Within GFN1-xTB (tight binding), CaF2-type NiSi2 (-2.4% uniaxial strain parallel to [001]) is found to have a softest optical mode frequency at q = 0 (negative if unstable) of 166.2 cm-1.

Ga2CS [P3m1, #156] was studied in revTPSS, where its volume per atom equals 16.1 Å³ per atom.

Within PBEsol+D3(BJ), SrLi4N2 [I41/amd, #141] ((001) in-plane biaxial strain of -0.5%) is found to have a hole conductivity effective mass (directional harmonic mean) of 4.059 m_e.

CaZnSeTe [P3m1] was studied in MACE-MPA-0 (machine-learned potential), where its elastic tensor component C44 equals 4.28 GPa, its Poisson's ratio from the Hill-averaged bulk and shear moduli equals 0.401, its longitudinal wave velocity of the polycrystalline aggregate equals 3.380 km/s, its v_t (polycrystal) equals 1.375 km/s and its Debye characteristic temperature from elastic data equals 144.1 K.

Ni2Zr2GeSi3 [Pm, #6] was studied in PBE, where its formation energy per atom equals -0.41 eV atom⁻¹.

In3ScO6 [Cm, #8] (using the ScGa3O6 cell parameters) was studied in PW91, where its hole conductivity effective mass (directional harmonic mean) equals 1.592 m_e.

B2 ZrCu ((111) in-plane biaxial strain of -1.5%) was studied in EAM (force field), where its ΔE vs. the undeformed cell equals 6.163 meV/atom and its direction-averaged in-plane stress σ_ip (positive for tension) equals -4.052 GPa.

Within MACE-MPA-0 (machine-learned potential), tetragonal Mo2N (+0.75% uniaxial strain parallel to [100]) is found to have a volume per atom of 12.3 Å³ per atom. Experimentally, unstrained Mo2N (I41/amd) has a volume of 11.76 Å³/atom (diffraction).

Co2PI [P-6m2, #187] was studied in PBE, where its volume per atom equals 16.0 Å³ per atom.

V6Na3N11 [P4bm, #100] was studied in HSEsol, where its computed E_g (direct) equals 2.035 eV.

Within r2SCAN, Ti2CN [P3m1] is found to have a volume per atom of 9.8 Å³ per atom.

Within r2SCAN, a freestanding sheet of As2Se3 (in-plane ε_xx = ε_yy = +1.6%) (remark: doubtful: it relaxed to a cell whose proportions differ from the given one's by over 8%) is found to have an ionisation energy of 5.83 eV.

Within HSE06@PBE, Zr3N4 [I-43d, #220] is found to have a computed E_g (direct) of 2.865 eV. When Zr3N4 (cubic Th3P4 type, I-43d) is measured, the band gap is 1.6 eV (direct; spectroscopy combined with theory, soft X-ray spectroscopy).

Ga2Ni2LuC [I4/mmm, #139] was studied in r2SCAN, where its computed E_gap equals 0.00 eV.

Within PBEsol, Ga2InN2Sb [P3m1, #156] is found to have a volume per atom of 16.7 Å³ per atom.

Within PET-OMat-S (machine-learned potential), NiFeMn [I4mm, #107] (remark: not the ground state) is found to have a volume per atom of 11.3 Å³ per atom.

In2Sc5N7 [R-3m, #166] ((0001) in-plane biaxial strain of +0.75%) was studied in r2SCAN, where its computed E_gap equals 1.21 eV.

SnHfO4 [Cmmm, #65] (-1.2% uniaxial strain parallel to [100]) was studied in PET-OMAD-S (machine-learned potential), where its volume per atom equals 12.2 Å³ per atom.

Within PBEsol, Ga3NP2 [P3m1, #156] is found to have a volume per atom of 17.1 Å³ per atom.

AgAu3Pd4 [C2/m, #12] ((100) in-plane biaxial strain of +3%) was studied in PBE, where its cell parameter a equals 12.10 angstrom, its length of lattice vector b equals 2.940 angstrom, its c-axis length equals 9.728 angstrom, its volumetric mass density equals 13.84 g/cm^3, its avg. NN distance r_NN equals 2.825 angstrom and its smallest first-neighbour distance of palladium equals 2.816 angstrom.

Within PBE, ordered Sn0.2Si0.8 [R-3m, #166] (using the GeSi4 cell parameters) is found to have an avg. NN distance r_NN of 2.335 angstrom and a mean Sn-site bond distance (CN = 4) of 2.479 angstrom.

Ti2Y2O5Se2 [I4/mmm, #139] (at 4 gigapascals) was studied in r2SCAN, where its volume per atom equals 15.2 Å³ per atom.

Al3GaIn2N6 [P3m1, #156] was studied in PBEsol, where its conduction-band effective mass equals 0.16 m_e.

AlCoLi2F7 [Imma, #74] was studied in PBE+U, where its cell parameter a equals 7.228 angstrom, its length of lattice vector b equals 10.19 angstrom and its c-axis length equals 6.893 angstrom.

Within LDA, AlGaIn2O6 [Cm, #8] ((001) plane strained biaxially by +2%, remaining dimensions unchanged) is found to have a hole conductivity effective mass (directional harmonic mean) of 3.822 m_e.

Within PET-OMAD-S (machine-learned potential), AuPd [R-3m, #166] (under uniaxial strain of +2.4% in the [1-100] direction, other dimensions fixed) is found to have a ΔE vs. the undeformed cell of 6.328 meV/atom and an axial stress under uniaxial loading (tensile positive) of 5.186 GPa.

Within PET-OMat-S (machine-learned potential), Ni2PtCo3Fe2 [Pmmm, #47] is found to have a Hill shear modulus of 90.87 GPa, a modulus of elasticity (Hill average) of 233.3 GPa, a Poisson's ratio from the Hill-averaged bulk and shear moduli of 0.284, a longitudinal wave velocity of the polycrystalline aggregate of 5.314 km/s, a v_t (polycrystal) of 2.919 km/s and a Debye characteristic temperature from elastic data of 426.8 K.

SnNbPb2O6 [I4mm, #107] was studied in PBEsol, where its volume per atom equals 14.9 Å³ per atom.

Within PBEsol, Co7Sc4Ge6 [Im-3m, #229] (-0.8% uniaxial strain parallel to [111]) is found to have a DOS within ~0.4 eV of E_F of 0.585 states/eV per atom.

Nb3HfSi4 [Pm, #6] was studied in PBE, where its formation energy per atom equals -0.62 eV atom⁻¹.

Within Stillinger-Weber (force field), HgCd2Te3 [P3m1, #156] (+1.5% shear, axes [1-100] and [11-20]) is found to have a ΔE vs. the undeformed cell of 0.454 meV/atom and a shearing stress of 0.288 GPa.

Within PBE, zinc-blende CdTe [F-43m] (-0.5% biaxial strain in the (110) plane) (remark: without LO-TO splitting) is found to have a highest Γ-point phonon frequency of 138 cm-1. Experimentally, unstrained CdTe (F-43m) has a highest zone-centre phonon of 141 cm⁻¹ (Raman scattering).